First-principles data

* monoclinic Ba3Sc2Bi4 (C2/m), (110) surface, 13.8 Å thick: HSE06 theoretical minimum direct band gap 0.980 eV
* orthorhombic yttrium indium oxide: HISS theoretical minimum direct band gap 5.212 eV
* PbI2 (P3m1), sheet, 1 layer: HSE06 theoretical minimum direct band gap 3.650 eV [experimental value: PbI2 (R-3m): band gap 2.98 eV (film, 1 layer, scanning tunnelling spectroscopy)]
* monoclinic PdP2S6 (C2), freestanding sheet, 3 layers thick: rev-vdW-DF2 theoretical minimum direct band gap 0.935 eV
* rhombohedral MgTiN2 (R-3m): r²SCAN+D3(BJ)-ATM theoretical minimum direct band gap 1.728 eV
* Cd3ZnS2Te2 (P3m1), (11-20) surface, 6.4 Å film: HSE06 theoretical minimum direct band gap 2.621 eV
* monoclinic Sc4GeO8 (C2/m), (100) surface, 10.1 Å thick: r2SCAN theoretical minimum direct band gap 4.501 eV
* tetragonal Ag2WSe4 (I-42m), freestanding sheet, 1L nanosheet: LDA theoretical minimum direct band gap 1.414 eV
* tetragonal ordered CdSe0.8Te0.2 (I-4), (100) surface, 19.5 Å thick: HSE03 theoretical minimum direct band gap 1.264 eV [experimental value: CdSe0.8Te0.2 (alloy, P63mc): band gap 1.56 eV (film, optical absorption)]
* rhombohedral InSbSe2 (R-3m), (10-10) surface, 9.6 Å thick: HSE06 theoretical minimum direct band gap 0.477 eV
* GaAl3N2P2 (P3m1), (11-20) surface, 7.0 Å film: r²SCAN+rVV10 theoretical minimum direct band gap 1.798 eV
* Pb5SSe3Te (I4mm), (100) surface, 4.3 Å film: PBEsol theoretical minimum direct band gap 1.470 eV
* trigonal RbPtO6I (P312): HSE06 theoretical minimum direct band gap 3.961 eV
* RbPS3 (Immm): HSE06 theoretical minimum direct band gap 2.934 eV
* orthorhombic Ga3NPAs (Imm2), (010) surface, 3.7 Å thick: HSE06 theoretical minimum direct band gap 1.414 eV
* BaNiO3 (P63mc): HSE06 theoretical minimum direct band gap 3.211 eV
* rhombohedral CuCoS2 (R-3m): HISS theoretical minimum direct band gap 3.023 eV, hole effective mass (harmonic mean over directions) 0.531 m0
* orthorhombic ZrSnS3Se (Pmn21): HSE06+D3 theoretical minimum direct band gap 1.581 eV
* tetragonal SrCu2SiS4 (I-42m), (100) surface, 15.3 Å thick: LDA theoretical minimum direct band gap 1.542 eV [experimental value: bulk SrCu2SiS4 (P31): smallest direct gap 3.4 eV (powder, diffuse reflectance)]
* monoclinic InSb5Se4Te5 (Cm), freestanding sheet, 2 layers thick: rVV10 theoretical minimum direct band gap 0.406 eV
* orthorhombic TlCuHfS3 (Cmcm): vdW-DF3-opt2 theoretical minimum direct band gap 0.857 eV
* monoclinic AlBN2 (Pc), (010) surface, 5.6 Å thick: HSE06 theoretical minimum direct band gap 4.208 eV
* tetragonal disodium chromate (Na2CrO4) (I-42m), (100) surface, 11.0 Å thick: HSE12s theoretical minimum direct band gap 4.608 eV
* triclinic diindium tritelluride (In2Te3) (P1), freestanding sheet, 1L nanosheet: LDA theoretical minimum direct band gap 0.636 eV [experimental value: bulk In2Te3 (F-43m): smallest direct gap 1.14 eV (298 K)]
* Ga2SSeTe (Cm), (010) surface, 3.9 Å film: GW (G0W0 from r²SCAN) theoretical minimum direct band gap 4.422 eV
* monoclinic Ba3Si2As4 (C2/c), (001) surface, 12.9 Å thick: HSE06 theoretical minimum direct band gap 1.509 eV
* monoclinic Sc2STe2 (Cm), freestanding sheet, 2 layers thick: r²SCAN+D3(BJ) theoretical minimum direct band gap 0.302 eV
* CdInSbSe (R3m), (11-20) surface, 13.4 Å film: PBEsol theoretical minimum direct band gap 0.715 eV
* rhombohedral ordered Ga0.75Al0.25P0.5Sb0.5 (R3m), (11-20) surface, 10.2 Å thick: HSE06 theoretical minimum direct band gap 1.342 eV
* orthorhombic In3N2P (Imm2), (100) surface, 7.4 Å thick: BEEF-vdW theoretical minimum direct band gap 0.845 eV
* monoclinic CdSn2O2Br2 (C2/m): HSE06 theoretical minimum direct band gap 2.873 eV, hole effective mass (harmonic mean over directions) 1.070 m0
* trigonal Na6OTe2 (P-3m1): PBEsol theoretical minimum direct band gap 1.427 eV